Simulation summary

| Crystal | Space group | experimental value | Theory | Mean atomic volume [A^3/atom] |
|---|---|---|---|---|
| CuGaSe2 | P4/mmm | CuGaSe2 (I-42d): volume = 21.76 Å³/atom (293 K, diffraction) | r2SCAN meta-GGA | 18 |